Li2TeO4 (P4122): theory against experiment

Volume. Calculations give 10.67 Å³/atom with r2SCAN+D4, 10.76 Å³/atom with SCAN, 10.81 Å³/atom with r2SCAN meta-GGA, 10.71 Å³/atom with r2SCANh, 10.9 Å³/atom with DFT (PBEsol), 10.82 Å³/atom with HSE06 hybrid DFT, 10.66 Å³/atom with r2SCAN+rVV10 and 10.87 Å³/atom with MACE-MPA-0+D3(BJ) (machine-learned potential). In the lab it is 10.82 Å³/atom (diffraction).

Density. Calculations give 4.55 g/cm³ with r2SCANh, 4.5 g/cm³ with HSE06 hybrid DFT, 4.57 g/cm³ with r2SCAN+rVV10, 4.57 g/cm³ with r2SCAN+D4, 4.47 g/cm³ with DFT (PBEsol) and 4.51 g/cm³ with r2SCAN meta-GGA. Measurements give 4.48 g/cm³ (tetragonal, distorted inverse spinel, measured density).

Lattice constant c. Calculations give 8.335 Å with DFT (PBEsol). In the lab it is 8.29 Å (tetragonal, distorted inverse spinel, X-ray diffraction).

Lattice constant a. Calculations give 6.053 Å with DFT (PBEsol). Experiment gives 6.045 Å (tetragonal, distorted inverse spinel, X-ray diffraction).